Task: estimate the PBEsol+D4 result for TlAuTe2 (I-4m2, no. 119) (-2.25% biaxial strain in the (001) plane).
Answer: mean Fermi velocity 6.878 10⁵ m/s, energy relative to the unstrained cell 4.023 meV/atom and mean in-plane stress, positive in tension -0.861 GPa

Task: estimate the HSE06@PBE result for a sheet of WS2.
Answer: calculated smallest direct gap 2.491 eV

Q: What does LDA (VWN) give for tetragonal tin monoxide (-1.6% biaxial strain in the (100) plane)?
A: The density of states within about 0.2 eV of the Fermi level is 0.037 states/eV per atom.

Q: What does GGA-PBEsol give for MoSi4C5 (P3m1, no. 156) (+3% uniaxial strain along [0001])?
A: The volume is 11.0 Å³ per atom.

Q: What does r2SCAN+D3(BJ) give for Hg2STe (P3m1, no. 156) (+2% uniaxial strain along [0001])?
A: The calculated band gap is 0.00 eV.

In experiments on unstrained BP (F-43m), the volume is 11.68 Å³/atom (diffraction).
Q: What does DFT-LDA give for boron phosphide (P63/mmc, no. 194) (-0.5% uniaxial strain along [1-100])?
A: The volume is 15.3 Å³ per atom.

Task: estimate the GGA-PBEsol result for InAlP2 (Pmc21).
Answer: lattice constant a 3.993 Å, lattice constant b 6.919 Å, lattice constant c 6.571 Å, density 3.728 g/cm³ and mean distance to the nearest neighbour 2.406 Å

Q: What does MACE-MPA-0 (machine-learned potential) give for SnGe3Si2N8 (Pm, no. 6) (-1.5% uniaxial strain along [100])?
A: The volume is 12.4 Å³ per atom.

Q: What does GGA-PBEsol give for LaYTi2O6 (P4/mmm)?
A: The volume is 11.6 Å³ per atom.

Task: estimate the optB86b-vdW result for W4As3Te2I3 (Pm) (on the lattice of W4As3Te2Br3).
Answer: calculated band gap 0.00 eV

In the lab, AuLi3 (Fm-3m) shows a volume of 15.64 Å³/atom (diffraction).
Q: What does PET-OMat-S (machine-learned potential) give for AuLi3 (Fm-3m, no. 225)?
A: The volume is 15.5 Å³ per atom.

Task: estimate the GGA-PBE result for Bi5Sb3S12 (Pm).
Answer: mean electron mass 0.39 electron masses

Task: estimate the MACE-MPA-0 (machine-learned potential) result for Cr4TaCN4 (P3m1, no. 156).
Answer: shear modulus (Hill average) 119.8 GPa, Young's modulus (Hill average) 311.7 GPa, elastic constant C11 398.5 GPa, elastic constant C12 152.2 GPa, elastic constant C13 177.3 GPa and elastic constant C33 572.4 GPa

Task: estimate the r2SCAN meta-GGA result for Cu2Rh (P-3m1, no. 164).
Answer: calculated band gap 0.00 eV

Task: estimate the r2SCAN meta-GGA result for MnCoLuO4 (R3m, no. 160) (remark: doubtful).
Answer: density of states within about 0.2 eV of the Fermi level 0.043 states/eV per atom and spin polarisation near the Fermi level 99.98 %

In the lab, unstrained LaCuOS (P4/nmm) shows a volume of 17.00 Å³/atom (diffraction).
Q: What does PET-MAD-S 1.6 (machine-learned potential) give for lanthanum copper oxysulfide (P4/nmm, no. 129) (-1.5% uniaxial strain along [110])?
A: The volume is 16.7 Å³ per atom.